At the PBE+D3(BJ) level, ordered MoS0.5Se1.5 (P2_1/m, monoclinic) shows a V/N of 19.1 Å3/atom.
At the optB88-vdW level, a neutral Hf-on-Ta antisite in HfTaSe4 (P-3m1) (24-atom cell) shows a density of states within about 0.4 eV of the Fermi energy of 0.326 states/eV per atom.
At the PBEsol level, BiScSb2Se2Te4 (Pm) (remark: doubtful: it includes the strain energy of another functional's geometry) shows an alloy formation enthalpy from the P1 parent compounds BiSb3Se2Te4 and BiSc3Se2Te4 of -13.39 meV per atom.
According to PBEsol, the (100) facet of orthorhombic NiSiTi (Pnma, orthorhombic) (t_film = 6.1 Å) has a density of states within about 0.2 eV of the Fermi energy of 0.756 states/eV per atom.
According to PBE, a neutral Lu vacancy in lutetium yttrium aluminum oxide LuYAl2O6 (Imm2, orthorhombic) (periodic cell with 40 atoms) has a total spin moment ms of the cell of 3 μ_B and a maximum local spin moment of 0.487 μ_B.
At the MACE-MPA-0 (machine-learned potential) level, GeMg4N8Si2Sn (P1, triclinic) shows a V/N of 12.1 Å3/atom.
At the r2SCAN level, the zirconium tungsten oxide ZrWO4 (Pc, monoclinic) shows a calculated band-gap energy of 0.00 eV.
At the PBEsol level, the (11-20) facet of strontium aluminum silicide SrAlSi (P-6m2, hexagonal) (t_film = 6.4 Å) shows a surface energy σ of 1.04 J m-2.
At the r2SCAN level, a (10-10) slab of intermetallic Ag3In (around 8 angstroms thick, outermost indium swapped out for gold) (remark: doubtful) shows a density of states within about 0.2 eV of the Fermi energy of 0.309 states/eV per atom.
At the r2SCAN+D3(BJ) level, the sodium lithium silver fluoride Na2LiAg2F5 (Imm2, orthorhombic) (remark: doubtful: it includes the strain energy of another functional's geometry) shows an alloy formation enthalpy from the Immm parent compounds Na3Ag2F5 and Li3Ag2F5 of 6.095 meV per atom.
According to vdW-DF-cx, a P dopant on an O site (site 1 of 2) in MnCr2O4 (manganese chromite) (I4_1md, tetragonal) (1/16 substitution) (remark: doubtful: it includes the strain energy of another functional's geometry) has an energy of substitution of 5.13 eV.
At the EAM (force field) level, Al (aluminum) (Fm-3m, cubic) shows a Hill shear modulus of 25.66 GPa, a Young's modulus (Voigt–Reuss–Hill average) of 69.07 GPa, a second-order elastic constant C11 of 104.6 GPa, a second-order elastic constant C12 of 59.95 GPa, a second-order elastic constant C44 of 28.15 GPa and a Poisson's ratio νH in the Hill approximation of 0.346. Experiment gives it a shear modulus of 26.5 GPa (298 K), a Young's modulus of 70 GPa (fcc), a C11 of 108 GPa (fcc, single crystal, 298 K), a C12 of 60.41 GPa (single crystal, 300 K), a C44 of 28.53 GPa (single crystal, 298 K) and a Poisson's ratio of 0.34 (bulk).
According to AM05, a Li dopant on an Au site in A15 AuNb3 (1/8 substitution) (remark: doubtful: it includes the strain energy of another functional's geometry) has an energy of substitution of 1.88 eV.
At the PBE level, the (11-20) facet of As2BiGa2In (P3m1, trigonal) (t_film = 4.3 Å) shows a mean nearest-neighbour distance of 2.547 angstrom, a film thickness (nucleus to nucleus) of 3.424 angstrom and a shortest interatomic distance of 2.445 angstrom.
At the LDA level, the (11-20) facet of α-titanium (P6_3/mmc, hexagonal) (t_film = 7.2 Å) (remark: doubtful) shows a density of states within about 0.2 eV of the Fermi energy of 1.126 states/eV per atom.
According to r2SCAN, TiSSe (P3m1) has a density of states within about 0.4 eV of the Fermi energy of 0.209 states/eV per atom.
According to r2SCAN, Ga substituting for Si (site 5 of 6) in SnSi6C7 (R3m) (16.7% Ga) has a calculated largest gap near EF of 0.277 eV and a calculated E_gap (HOMO-LUMO) of 0.000 eV.
According to PBEsol, a neutral H interstitial in RuB2 (Pmmn) (24-atom cell, B-rich) has a defect formation enthalpy ΔHf of 1.34 eV.
At the PBE level, hexagonal gallium nitride shows a calculated band-gap energy of 1.74 eV. When GaN (P63mc) is measured, the band gap is 3.3 eV (0 K, direct).
At the PBE level, ordered Ge0.5Si0.5O2 (Pmn2_1, orthorhombic) (remark: doubtful: it includes the strain energy of another functional's geometry) shows a ΔHf of -1.97 eV atom⁻¹.
According to PBEsol+D3, a 2D slab of Bi2Te3 (bismuth telluride) (R-3m, rhombohedral) (1 layer thick) has a cleaving energy of 0.53 J m-2.
According to r2SCAN+D3(BJ), a P dopant on a S site (next to 3 Mo) in molybdenum vanadium sulfide MoVS4 (P-6m2, hexagonal) (1/16 substitution) (remark: doubtful: it includes the strain energy of another functional's geometry) has an energy of substitution of 1.95 eV.
At the PBEsol level, a neutral O vacancy (site 9 of 9) in lanthanum yttrium oxide La5YO9 (Cm, monoclinic) (periodic cell with 30 atoms) shows an average outward displacement of the defect's nearest neighbors of 0.011 angstrom and a max. displacement of host atoms of 0.073 angstrom.
According to r2SCAN, the lanthanum yttrium niobium oxide La3Y3Nb2O14 (C2, monoclinic) (remark: doubtful) has an effective mass of electrons of 1.66 m_0.
At the r2SCAN level, 2H-NbS2 (P63/mmc) shows a density of states within about 0.2 eV of the Fermi energy of 0.844 states/eV per atom.
According to revPBE+D3, the (11-20) facet of Cd3SeTe2 (P3m1, trigonal) (t_film = 4.6 Å) has a valence band maximum below the vacuum level of 5.39 eV.
According to r2SCAN+rVV10, the (11-20) facet of breithauptite (nickel antimonide) (P6_3/mmc, hexagonal) (t_film = 7.8 Å) (remark: doubtful: it includes the strain energy of another functional's geometry) has a surface energy σ of 1.26 J m-2.
At the PBEsol level, the (100) facet of titanium vanadium oxide TiVO4 (P-42_1m, tetragonal) (t_film = 4.6 Å) shows a surface energy σ of 0.82 J m-2.
According to PBEsol, the (100) facet of ordered Sn0.5Ge0.5 (Pmm2, orthorhombic) (6.6 Å layer with hydrogen surface passivation) has a valence band maximum below the vacuum level of 4.55 eV.
At the MACE-MPA-0 (machine-learned potential) level, the indium scandium aluminum oxide InScAl2O6 (P2_1/c, monoclinic) shows a ΔHf of -2.75 eV atom⁻¹.
According to r2SCAN, a Br dopant on a Te site (site 4 of 5) in Cd5SeTe5Zn (P3m1, trigonal) (1/15 substitution) has an energy of substitution of 0.58 eV.
At the vdW-DF2 level, the (010) surface of Pb2O3 (Cmcm) (5.5 Å film) shows a valence band maximum below the vacuum level of 5.55 eV.